{"formula": "Co2Fe4MnPt", "sg": "P4/mmm", "xc": "GGA-PBE", "calculated E_g [eV]": 0.0}
{"formula": "BiO3Sc", "sg": "R3c", "xc": "r2SCANh", "calculated E_g [eV]": 4.2}
{"formula": "ordered ZnS0.6Se0.4", "sg": "C2", "case": "(100) face, 13.0 Å film", "xc": "DFT-LDA", "calculated E_g [eV]": 1.3}
{"formula": "InS", "sg": "P-6m2", "case": "sheet, 1 layer", "xc": "DFT-LDA", "calculated E_g [eV]": 1.9, "measured": "bulk InS (Pnnm): band gap = 1.9 eV (single crystal, 300 K, optical measurements)"}
{"formula": "CHfN2Zr2", "sg": "Fmm2", "xc": "GGA-PBEsol", "calculated E_g [eV]": 0.0}
{"formula": "rocksalt CaTe", "xc": "HSE06@PBE", "calculated E_g [eV]": 2.3, "measured": "optical gap = 4.1 eV"}
{"formula": "MnP-type GePd", "sg": "Pnma", "case": "(010) face, 5.3 Å film", "xc": "r²SCAN", "calculated E_g [eV]": 0.0}
{"formula": "HfMoP2", "sg": "Imm2", "xc": "GGA-PBEsol", "calculated E_g [eV]": 0.0}
{"formula": "S3SeTaW", "sg": "C2/m", "xc": "PBE+D3(BJ)", "calculated E_g [eV]": 0.0}
{"formula": "SiS2", "sg": "Pa-3", "case": "(001) surface, 11.4 Å film", "xc": "PW91", "remark": "doubtful: the cells may differ in a second way, such as a distortion that only some of them made, so their differences needn't come from the stated change", "calculated E_g [eV]": 1.9}
{"formula": "ordered Sr0.5Ca0.5TiO3", "sg": "I-42m", "xc": "HSE", "calculated E_g [eV]": 3.7}
{"formula": "WMoS4", "sg": "Cm", "xc": "DFT-LDA", "calculated E_g [eV]": 0.8, "measured": "WMoS4 (alloy, P63/mmc): band gap = 1.4 eV (photoluminescence at ambient conditions)"}
{"formula": "Ge2Si", "sg": "Pmn2_1", "xc": "GGA-PBE", "calculated E_g [eV]": 0.5}
{"formula": "IrSbTe", "sg": "Pca2_1", "case": "(100) face, 6.4 Å film", "xc": "HSE06@PBE", "calculated E_g [eV]": 0.8}
{"formula": "ordered Ga0.5Al0.5As", "sg": "Pmn2_1", "case": "(100) face, 8.1 Å film", "xc": "HSE", "calculated E_g [eV]": 2.2}
{"formula": "alpha-cristobalite-like CO2", "case": "(100) face, 9.9 Å film", "xc": "GGA-PBE", "calculated E_g [eV]": 4.3}
{"formula": "YAlO3", "sg": "Pnma", "case": "(100) surface, 5.3 Å film", "xc": "HSE06@PBE", "calculated E_g [eV]": 4.9}
{"formula": "Na2Pt", "sg": "P63/mmc", "xc": "GGA-PBE", "calculated E_g [eV]": 0.0}
{"formula": "Mg3Zn2O5", "sg": "C2/m", "case": "(100) surface, 12.9 Å film", "xc": "GGA-PBEsol", "calculated E_g [eV]": 0.0}
{"formula": "PbSnI6", "sg": "R3", "case": "sheet, 1 layer", "xc": "r²SCAN", "calculated E_g [eV]": 1.1}
{"formula": "rock-salt InAs", "sg": "Fm-3m", "case": "(001) surface, 16.9 Å film", "xc": "PBEsol+SOC", "calculated E_g [eV]": 0.0, "measured": "bulk InAs (phase not stated): band gap = 0.36 eV (300 K, thermal band gap)"}
{"formula": "chalcopyrite CuGaSe2", "xc": "GGA-PBE", "calculated E_g [eV]": 0.2, "measured": "band gap = 1.72 eV (chalcopyrite)"}
{"formula": "SSb2SeTe", "sg": "R3m", "xc": "r2SCAN+rVV10", "calculated E_g [eV]": 0.5}
{"formula": "LaTaO4", "sg": "Cmc21", "case": "(010) surface, 22.5 Å film", "xc": "GGA-PBE", "calculated E_g [eV]": 3.3}